Simulation summary

formula	space group	system	theory	remark	result	experimental value
Cd4STeSe2	Pm	-	DFT (r2SCAN)	-	cell volume per atom 29 Å^3/atom	-
LaIrGe3	I4mm	Sb substituting for Ge (5-fold site), 1 in 15	rev-vdW-DF2	-	N(E) within ~0.4 eV of E$_F$ 0.324 states/eV per atom	-
ordered CdSe$_{0.5}$Te$_{0.5}$	P3m1	S$_\text{Se}$, site fraction 1/9	MACE-MPA-0 (machine-learned potential)	-	substitutional energy 0.1 eV	-
IrRhAl$_2$(110) surface	P4/mmm	slab thickness = 4.2 Å	DFT-PBEsol	-	E$_{vac}$ − E$_F$ 5.0 eV	-
MgAl$_2$O$_4$ spinel	Fd$\bar{3}$m	-	rigid-ion Morse (force field)	-	cell volume per atom 9 Å^3/atom	volume = 9.45 Å³/atom (diffraction)
ScGaN2	R-3m	(10-10) surface, 4.5 Å film	DFT-PBEsol	-	ionization energy 3.1 eV	-
Sn$_2$CGe	R3m	-	PET-MAD-S 1.6 (machine-learned potential)	-	cell volume per atom 22 Å^3/atom	-
NbMnGe	P$\bar{6}$2m	-	DFT (LDA)	-	cell volume per atom 14 Å^3/atom	volume = 14.94 Å³/atom (diffraction)
FeB-type TiSi	Pnma	(010) surface, 5.5 Å film	DFT-PBE	-	average nearest-neighbour interatomic distance 2.450 angstrom; film thickness measured between the outermost atomic centers 3.896 angstrom; minimum nearest-neighbour distance 2.376 angstrom	-
Ce$_2$ZrO$_6$(10$\bar{1}$0) surface	P$\bar{3}$m1	slab thickness = 6.5 Å	DFT-PBEsol	-	average nearest-neighbour interatomic distance 2.107 angstrom; film thickness measured between the outermost atomic centers 5.447 angstrom; minimum nearest-neighbour distance 2.013 angstrom	-
Ge3N4	I-43d	C substituting for N, 1 in 16	MACE-MPA-0+D3(BJ) (machine-learned potential)	-	substitutional energy 2.3 eV	-
ordered Mg$_{0.5}$Hg$_{0.25}$Zn$_{0.25}$O	Pmmm	biaxially strained by +1% in the (100) plane	DFT-PBEsol	-	N(E) within ~0.4 eV of E$_F$ 0.085 states/eV per atom	-
Li$_5$PCl$_2$	P2/m	-	DFT-PBE	-	calculated E$_{gap}$ 1.7 eV	-
RbInBr$_4$(010) surface	P2$_1$/c	slab thickness = 3.6 Å	HSE06@PBE	-	EA 3.6 eV	-
YNbO$_4$	P2$_1$	-	DFT-PBE	-	directional harmonic mean hole mass ⟨1/m$_h$*⟩⁻¹ 1.798 m0	-
Au5CuSn6	C2/m	-	DFT (r2SCAN)	-	N(E) within ~0.4 eV of E$_F$ 0.372 states/eV per atom	-
wurtzite InN	P63mc	-	PBE0	-	calculated E$_{gap}$ 1.2 eV	band gap = 0.69 eV (wurtzite, 0 K)
PtGe	-	(010) film, ≈7 Å thick, Pt → Co substitution at the outermost Pt sites	DFT-PBEsol	-	calculated E$_{gap}$ 0.0 eV	-
SnPtS2Se2	C2/m	-	HSE06@PBE	-	calculated minimum direct energy gap 1.538 eV	-
TiS	P-6m2	neutral S vacancy, 36-atom cell	DFT (r2SCAN)	doubtful: the average over energy may be far from the value at the Fermi level itself, and can even change the other way	N(E) within ~0.4 eV of E$_F$ 0.350 states/eV per atom	-
PdNiGeSi	Pmn2$_1$	-	MACE-MPA-0 (machine-learned potential)	-	frequency of the lowest Γ-point optical mode (negative values denote imaginary frequencies) 88.35 1/cm	-
D023 HfAl$_3$(100) surface	-	slab thickness = 8.0 Å	r2SCAN+rVV10	-	N(E) within ~0.2 eV of E$_F$ 0.487 states/eV per atom	-
AuSe(010) surface	C2/m	slab thickness = 5.6 Å	DFT (r2SCAN)	-	E$_{vac}$ − E$_F$ 4.9 eV	-
CoF2	P42/mnm	(100) surface, 9.2 Å film	DFT-PBEsol	-	EA 5.6 eV	-
Mo2SSe2Te	P3m1	Br substituting for Se (site 2 of 2), 12.5% Br	rev-vdW-DF2	-	unit-cell edge length a 3.334 angstrom; c-axis lattice parameter 13.12 angstrom; average nearest-neighbor distance at the 3-coordinate dopant site 2.671 angstrom; volumetric strain based on volume per atom 0.614 %	-
CdMnSe$_2$	Cm	S$_\text{Se}$ (next to 3 Cd and 1 Mn), site fraction 1/16	DFT-PBEsol	-	total spin moment per cell 0.000 Bohr magnetons; maximum atom-resolved spin moment 4.018 Bohr magnetons	-
TiVO4	P-421m	-	DFT-PBE	-	unit-cell edge length a 4.613 angstrom; c-axis lattice parameter 5.835 angstrom; calculated density 4.354 g/cm³; average nearest-neighbour interatomic distance 1.903 angstrom; minimum nearest-neighbour distance 1.881 angstrom	-
Fe$_2$Co(010) surface	Fmmm	slab thickness = 9.9 Å	EAM (force field)	-	surface energy per unit area 1.7 J m⁻²	-
wurtzite AlN	P63mc	neutral Li interstitial, 36-atom cell, Al-rich	MACE-MPA-0 (machine-learned potential)	-	E$_{form}$ 1.5 eV	-
orthorhombic LaTaO$_4$	-	Hf$_\text{Ta}$, site fraction 1/4	DFT (r2SCAN)	-	total spin moment per cell 1 Bohr magnetons; maximum atom-resolved spin moment 0.113 Bohr magnetons	-
Fe3CoNi8	Cmmm	neutral Ni vacancy (site 1 of 3), 24-atom cell	DFT-PBE	-	N(E) within ~0.4 eV of E$_F$ 0.835 states/eV per atom; spin polarization ratio near the Fermi energy -55.09 %; total spin moment per cell 30.04 Bohr magnetons; maximum atom-resolved spin moment 2.909 Bohr magnetons	-
ordered Hf$_{0.25}$Zr$_{0.5}$Ti$_{0.25}$N	P2/m	Pb$_\text{Zr}$ (site 2 of 2), site fraction 1/8	DFT (r2SCAN)	-	substitutional energy 7.6 eV	-